DFT results

## Y2TaNbO8 [P2, No. 3], pressure: 8 GPa
DFT-r2SCAN results
d_max from Nb to its first coordination shell: 1.955 angstrom
dilatation ΔV/V: -4.505 %

## rhombohedral perovskite KNbO3
HSE06@PBE results
calculated band gap: 4.03 eV

## PtNiTe2 [R3m, No. 160], biaxial ε∥ = +0.75%, (0001) plane
DFT (LDA) results
V/N: 20.7 Å³ per atom

## Mn9Ni3O16 [C2]
DFT-r2SCAN results
magnetization M: 0.11 μB/atom

## K3Ta2NbO9 [P4/mmm]
SevenNet-l3i5 (machine-learned potential) results
minimum optical phonon frequency ω_min at the Γ point (imaginary modes negative): -170.0 cm⁻¹

## TiMoSe2Te2, nanosheet, in the WMoSe2Te2 lattice
DFT-PBEsol results
average distance from each atom to its closest neighbor: 2.591 angstrom
height difference Δz between the highest and lowest atoms: 3.769 angstrom
Ti-site bond length averaged over the 8 nearest neighbours: 2.775 angstrom

## TiVNbN3 [P3m1]
BLYP results
remark: doubtful: it includes the strain energy of another functional's geometry
enthalpy of formation: -1.35 eV/atom

## TaMo3S5Se3 [P3m1, No. 156], biaxial ε∥ = +1%, (0001) plane
DFT (LDA) results
remark: doubtful
largest on-site spin moment: 0.006 μ_B

## BaTeSe [Fmmm, No. 69], biaxial ε∥ = +0.5%, (010) plane
DFT-PBEsol results
strain energy Es: 0.321 meV atom⁻¹
average in-plane normal stress (+ tensile, − compressive): 0.450 GPa

## rock-salt SrTe [Fm-3m]
HSEsol results
calculated lowest direct bandgap: 3.159 eV
expt.: smallest direct gap 3.6 eV (optical spectroscopy)

## MgSc2PbO6 [P-6m2]
DFT (LDA) results
remark: doubtful
directionally averaged hole effective mass (harmonic mean): 3.455 mₑ

## Sn2ZnTe3 [P-3m1, No. 164]
DFT-PBEsol results
remark: doubtful
density of states N(E) averaged over approximately EF ± 0.2 eV: 0.247 states/eV per atom

## MgO [Fm-3m], -1.6% biaxial strain in the (111) plane
DFT-PBE results
remark: without LO-TO splitting
highest Γ-point phonon frequency: 399 cm⁻¹
expt.: unstrained MgO (rocksalt, Fm-3m): highest zone-centre phonon 401 cm⁻¹ (powder, IR absorption)

## MgZnSSe [P3m1], -0.8% uniaxial strain along [0001]
DFT-PBEsol results
remark: without LO-TO splitting
highest Γ-point phonon frequency: 350 cm⁻¹

## ScNbO4 [P-4m2, No. 115], pressure: 8 GPa
DFT-PBE results
lattice parameter a: 3.480 angstrom
c lattice constant: 5.141 angstrom
ρ: 5.384 g cm⁻³
average distance from each atom to its closest neighbor: 2.007 angstrom
shortest center-to-vertex distance in the O coordination polyhedron: 1.971 angstrom
d_max from O to its first coordination shell: 2.043 angstrom

## Sn2GeSi [C222]
PET-MAD-S 1.6 (machine-learned potential) results
G_Hill: 15.41 GPa
isotropic Young's modulus in the Voigt–Reuss–Hill (VRH) scheme: 42.82 GPa
ν_VRH: 0.389
longitudinal wave speed cL in a polycrystal: 3.698 km/s
S-wave velocity of the polycrystalline material: 1.575 km/s
elastic-constant Debye temperature TD: 187.5 K

## monoclinic InGaO3 [C2/m], at 2.5 GPa
DFT (LDA) results
electron band mass: 0.19 mₑ

## AlPO4 [P2_1, No. 4], ε_biax = +3% in the (010) plane, all other strains zero
DFT-PBE results
strain energy Es: 4.563 meV atom⁻¹
average in-plane normal stress (+ tensile, − compressive): 1.582 GPa

## In2AlGaO6 [R3, No. 146], +1.5% shear deformation between [1-100] and [0001]
DFT-PBEsol results
strain energy Es: 0.575 meV atom⁻¹
shear stress: 1.148 GPa

## SnGe2SiO8 [Immm, No. 71]
DFT-PBEsol results
ρ: 6.006 g cm⁻³
average distance from each atom to its closest neighbor: 1.860 angstrom
lattice parameter a: 6.247 angstrom
cell length b: 6.364 angstrom
c lattice constant: 11.69 angstrom

## InGaS2, nanosheet, in the InGaSe2 lattice
r²SCAN+D3(BJ) results
remark: doubtful
E_vac − E_VBM: 6.43 eV

## SnSSe [Cc, No. 9]
MACE-MPA-0 (machine-learned potential) results
V/N: 31.3 Å³ per atom

## Hg4SeS3 [P-43m, No. 215]
r²SCAN+rVV10 results
V/N: 26.6 Å³ per atom

## BaFe2HfO6 [R3, No. 146]
DFT-PBE results
remark: doubtful
electron band mass: 7.47 mₑ

## SnGe [P6_3mc, No. 186]
GFN1-xTB (tight binding) results
bulk modulus: 65 GPa

## Ni
DFT-PBEsol results
bulk modulus: 230 GPa
expt.: bulk modulus 186 GPa

## AgCoAl [R3m, No. 160]
EAM (force field) results
remark: doubtful: it relaxed to a cell whose proportions differ from the given one's by over 8%
elastic constant C44: 35.34 GPa
ν_VRH: 0.351
longitudinal wave speed cL in a polycrystal: 5.022 km/s
S-wave velocity of the polycrystalline material: 2.406 km/s
elastic-constant Debye temperature TD: 327.5 K

## MgIrAs2 [R3m, No. 160], in the MgIrP2 lattice
DFT-PBE results
density of states N(E) averaged over approximately EF ± 0.2 eV: 0.486 states/eV per atom
⟨vF⟩: 5.681 10⁵ m/s

## HfZr3O8 [Pmm2]
SevenNet-l3i5 (machine-learned potential) results
V/N: 11.6 Å³ per atom

## WMoSeTe3 [Pm, No. 6]
DFT (LDA) results
density of states N(E) averaged over approximately EF ± 0.4 eV: 0.339 states/eV per atom

## 3R-CuCrO2, pressure: 6 GPa
rigid-ion Morse (force field) results
remark: doubtful: it relaxed to a cell whose proportions differ from the given one's by over 8%
V/N: 11.6 Å³ per atom
expt.: CuCrO2 (R-3m) at ambient pressure: volume 10.91 Å³/atom (diffraction)

## Ag2GeS3 [Cmc2_1, No. 36]
DFT-PBEsol results
directionally averaged hole effective mass (harmonic mean): 0.887 mₑ